Calculated properties

## Cu2LiP2 (I4/mmm)
isotropic Eliashberg theory in PBEsol results
isotropic Eliashberg Tc: 0.0 K

## BeO (Pnnm)
DFT (r2SCAN) results
ΔEf: -2.97 eV atom⁻¹
observed: BeO (bromellite, P63mc): formation enthalpy -609.4 kJ/mol, or -3.158 eV/atom (298.15 K)

## SnAs (I4mm)
isotropic Eliashberg theory in r²SCAN results
isotropic Eliashberg Tc: 0.2 K
observed: SnAs (NaCl structure, Fm-3m): superconducting temperature 3.5 K

## TaTlS2 (P-6m2)
vdW-DF-cx results
net magnetic moment μ: 0.00 μ_B/atom

## PtThSi (P6_3/mmc)
DFT (r2SCAN) results
crystal density: 11.82 g/cm3
decomposition energy (negative if stable): 15 meV per atom
cohesion energy: 6.68 eV atom⁻¹
electronic DOS g(EF): 0.62 per eV per atom

## Te2Se (P3m1)
optB86b-vdW results
net magnetic moment μ: 0.00 μ_B/atom

## ZnC2N2 (P-43m)
PBE0 results
PBE0 band gap: 8.48 eV

## BaNiN (P42/mmc)
r²SCAN+rVV10 results
spectral width of the hyperbolic region: 0.21 eV
C*ab: 6
L*: 58
colour coordinate a*: 6
b*: 0.00
lowest principal plasma energy: 0.73 eV

## ThB6 (Pm-3m)
DFT (r2SCAN) results
volume: 9.9 Å3/atom
observed: volume 9.80 Å³/atom (diffraction)

## PdCs2Se2 (Cmc2_1)
r²SCAN+rVV10 results
ΔEf: -1.04 eV atom⁻¹

## BiNa (P4/mmm)
r²SCAN+rVV10 results
crystal density: 6.95 g/cm3
decomposition energy (negative if stable): -50 meV per atom
cohesion energy: 2.23 eV atom⁻¹
electronic DOS g(EF): 0.32 per eV per atom
observed: density 6.65 g/cm³ (X-ray)

## rutile (TiO2)
DFT (r2SCAN) results
average electron effective mass: 1.07 m0
observed: TiO2 (anatase, I41/amd): electron mass 1 m_e (single crystal)

## PrReOsB2 (Fdd2)
DFT (r2SCAN) results
ΔEf: -0.35 eV atom⁻¹

## kappa-Al2O3
DFT-PBEsol results
ΔEf: -3.06 eV atom⁻¹
observed: formation enthalpy -1666.5 kJ/mol (κ, 298 K)

## NaCsS (P4/nmm)
DD-r²SCANH with spin-orbit coupling results
calculated VBM–CBM gap: 4.66 eV

## CdAgPt4P (P4/mmm)
DFT-PBEsol results
ΔEf: -0.35 eV atom⁻¹

## CsLiBe2Cl6 (P1), gap: G0W0, wavelength: 157, thickness: 500
r²SCAN+rVV10 results
calculated Kane energy at the minimum direct band gap: 0.03 eV

## HfSc3Se5 (Cm)
r²SCAN+rVV10 results
crystal density: 6.04 g/cm3
decomposition energy (negative if stable): 70 meV per atom
cohesion energy: 5.42 eV atom⁻¹
electronic DOS g(EF): 0.48 per eV per atom

## cubic Ag2O
DFT (r2SCAN) results
effective hole mass mh* along the direction of largest mass: 1.13 m0
energy separation between the highest and second-highest valence bands at the VBM k-point: 0.00 eV
closest approach in energy of the next band to the lowest conduction band in the vicinity of the CBM: 2.23 eV
closest approach in energy of the top valence band to the next lower band around the VBM: 0.00 eV
energy separation between the CBM and the opposite-spin conduction band edge: 0.00 eV
absolute VBM offset between spin channels: 0.00 eV

## Sr2PbSe3 (I4/mmm)
r²SCAN+rVV10 results
DOS effective mass of electrons mde: 0.93 m0
lightest principal electron mass: 0.14 m0
largest principal value of the conduction-band effective mass tensor: 10.16 m0
CB to CB+1 separation ΔE at the CBM k-point: 1.00 eV
hole density-of-states effective mass: 1.31 m0
minimum eigenvalue of the hole effective-mass tensor: 0.17 m0

## NiAs-type PbPt
r²SCAN+rVV10 results
ΔEf: -0.28 eV atom⁻¹
observed: formation enthalpy -69.39 kJ/mol (high-temperature direct synthesis calorimetry)

## GaInNi3S2 (R-3m)
DFT (r2SCAN) results
net magnetic moment μ: 0.00 μ_B/atom

## Al3AuLi2 (P3m1)
DFT-PBEsol results
net magnetic moment μ: 0.00 μ_B/atom

## K2S3 (Cmc2_1)
at 0 K, r²SCAN results
largest clamped electro-optic coefficient: 13.61 pm/V
clamped Pockels figure of merit n³r maximised over direction: 107.1 pm/V
maximum clamped n³r/ε (ε along the applied field): 14.71 pm/V